Simulation summary

Within rev-vdW-DF2, C5H13N3O3 (P-1, triclinic) (+1% biaxial strain in the (001) plane) (remark: doubtful) is found to have a mean electron mass of 6.33 electron masses.
Within r²SCAN+SOC, Pt3Cu2 (R-3m) is found to have a density of states within about 0.2 eV of the Fermi level of 0.824 states/eV per atom.
Within r²SCAN, Ti2BaO5 (C2/m, monoclinic) is found to have a volume of 12.8 Å³ per atom. When Ti2BaO5 (C2/m) is measured, the volume is 12.68 Å³/atom (diffraction).
GaNi6Al (P4/mmm, tetragonal) was studied in GGA-PBEsol, where its net moment equals 0.18 μB per atom.
SnSi2 (P3m1, trigonal) was studied in HSEsol, where its calculated smallest direct gap equals 0.192 eV.
SnSiNi6Ge4 (P6/mmm, hexagonal) was studied in GGA-PBEsol, where its density equals 7.761 g/cm³, its mean distance to the nearest neighbour equals 2.433 Å, its lattice constant a equals 5.015 Å, its lattice constant c equals 7.755 Å and its mean distance from the Ni site to its 10 nearest neighbours equals 2.472 Å.
Al5Ir2Nb (I4/mmm, tetragonal) was studied in MACE-MPA-0 (machine-learned potential) (remark: without LO-TO splitting), where its top optical phonon equals 344 cm⁻¹.
Within r²SCAN+D3(BJ), C6H14Cl4CoAs2 (P2_1/c, monoclinic) is found to have a largest spin moment on one atom of 2.532 μB.
Co4TaSc3 (P4/mmm, tetragonal) (+1% biaxial strain in the (001) plane) was studied in r²SCAN, where its density of states within about 0.2 eV of the Fermi level equals 0.895 states/eV per atom, its energy relative to the unstrained cell equals 1.952 meV/atom and its mean in-plane stress, positive in tension equals 2.237 GPa.
Within PET-MAD-S 1.6 (machine-learned potential), Al5Ga2P4As3 (R3m, rhombohedral) is found to have a bulk modulus of 74 GPa.
GeSi8C (R3m, rhombohedral) was studied in MS2 (remark: doubtful: it includes the strain energy of another functional's geometry), where its energy of formation equals 0.22 eV per atom.
Within r²SCAN, GaAlIr12Ta2 (I4/mmm, tetragonal) (on the lattice of Ta2Co12AlGa) is found to have a density of states within about 0.4 eV of the Fermi level of 0.462 states/eV per atom.
InLaBi2O6 (R3, rhombohedral) was studied in r²SCAN, where its mean electron mass equals 0.96 electron masses.
NpS (Fm-3m) (+1.6% biaxial strain in the (001) plane) was studied in HSE12s, where its calculated band gap equals 0.00 eV.
Within GGA-PBEsol, Bi4Cu2Ag (R-3m, rhombohedral) (at 3 GPa) is found to have a volume of 23.0 Å³ per atom.
CuC4N6 (P4_2/mnm, tetragonal) (on the lattice of MnC4N6) was studied in PBEsol+DMFT, where its largest lasting moment of a d shell in the paramagnet equals 0.740 μB and its largest instantaneous moment of a d shell equals 0.891 μB.
Cu2ZnSnS4 (I-4) (+0.8% biaxial strain in the (110) plane) was studied in r²SCAN, where its volume equals 20.0 Å³ per atom. Measurements on unstrained Cu2ZnSnS4 (I-4) find a volume of 20.02 Å³/atom (293 K, diffraction).
Within HSE06, CoCu2I4 (Fmm2, orthorhombic) (+0.75% biaxial strain in the (001) plane) is found to have an onset of strong absorption (10 per μm) of 2.709 eV, a reflectance at 589 nm of 17.63 %, a refractive index at 589 nm of 2.448, an extinction coefficient at 589 nm of 0.000, a refractive index at 193 nm of 2.484 and an extinction coefficient at 193 nm of 0.727.
Within GGA-PBEsol, SnSi5N8 (Pm) (+2.25% shear strain between [010] and [001]) is found to have an onset of strong absorption (10 per μm) of 4.254 eV, a reflectance at 589 nm of 14.96 %, a refractive index at 589 nm of 2.262, an extinction coefficient at 589 nm of 0.000, a refractive index at 193 nm of 2.760 and an extinction coefficient at 193 nm of 0.763.
Ni3Co3FeMn (Amm2, orthorhombic) was studied in GGA-PBEsol, where its volume equals 10.6 Å³ per atom.
Within r²SCAN0, cubic perovskite SrSiO3 (-1.5% biaxial strain in the (001) plane) is found to have a calculated band gap of 6.52 eV.
NiMnBaAs2 (I-4m2, tetragonal) (spins 120° spiral) was studied in GGA-PBEsol (remark: doubtful), where its energy relative to the parallel start equals 20.83 meV per Mn atom.
AuGa2InP4 (P-42m, tetragonal) was studied in PBEsol+D3, where its density of states within about 0.2 eV of the Fermi level equals 0.416 states/eV per atom.
Within GGA-PBEsol, ScOs2Ge2 (I4/mmm) is found to have a lowest optical phonon at the zone centre (negative if imaginary) of 74.95 cm⁻¹.
Within r²SCAN, AuAgCu8 (P2/m, monoclinic) is found to have an energy of formation of 0.08 eV per atom.
FePdAl2 (P4/mmm) was studied in r²SCAN, where its energy of formation equals -0.57 eV per atom.
Within LDA, LiNbS2 (P-6m2) is found to have a hole mass (harmonic mean over directions) of 0.675 m_e.
Ge4SiC (P3m1, trigonal) (-3% biaxial strain in the (0001) plane) was studied in HSE06, where its density of states within about 0.2 eV of the Fermi level equals 0.116 states/eV per atom.
CuRuCaSi2 (I-4m2, tetragonal) (-1.5% biaxial strain in the (001) plane) was studied in r²SCAN, where its calculated band gap equals 0.00 eV.
Within PET-MAD-S 1.6 (machine-learned potential), Cd2SSe (P3m1, trigonal) is found to have a volume of 27.0 Å³ per atom.
Within BEEF-vdW, WMnBaO6 (P312, trigonal) is found to have an energy of formation of -2.36 eV per atom.
Within PET-OMAD-S+D3(BJ) (machine-learned potential), Rb2CdSnTe4 (I-42m) is found to have a bulk modulus of 25 GPa.